DFT results

WC run on FeCdIn8 in C222, +1.8% shear strain between [010] and [100] finished: total magnetic moment per atom = 0.19 μ_B/atom
PBE run on TaCrN2 in P-6 finished: total magnetic moment per atom = 0.30 μ_B/atom
LDA+U run on Cd4MnS5 in R3m, (0001) biaxial strain, ε = -1% finished: total magnetic moment per atom = 0.50 μ_B/atom
PBE+U run on Eu4Ir7As6 in Im-3m finished: total magnetic moment per atom = 1.62 μ_B/atom
PBE run on α-Co in P6_3/mmc finished: total magnetic moment per atom = 1.63 μ_B/atom [measured: saturation moment per atom = 1.72 μB (single crystal, Magnetization curves down to 2.4 K)]
r2SCAN run on SrGeCrNbO6 in F-43m, same cell size and shape as SrSnCrNbO6 finished: total magnetic moment per atom = 0.30 μ_B/atom
PBE run on CsMn2P2 in I4/mmm finished: total magnetic moment per atom = 0.73 μ_B/atom
r2SCAN run on V2S2O11 in C2/c finished: total magnetic moment per atom = 0.00 μ_B/atom
SCAN run on CoFe in R-3m finished: total magnetic moment per atom = 2.22 μ_B/atom [measured: CoFe (Pm-3m): saturation moment per atom = 2.5 μB (0 K)]
PBEsol run on CaCrO3 in Pm-3m, at 2.5 GPa (remark: doubtful) finished: total magnetic moment per atom = 0.39 μ_B/atom
PBEsol run on TiVO3 in R3c, at 5 GPa finished: total magnetic moment per atom = 0.26 μ_B/atom
PBE+U run on Sr3Co2MoO9 in P6_3/mmc finished: total magnetic moment per atom = 0.00 μ_B/atom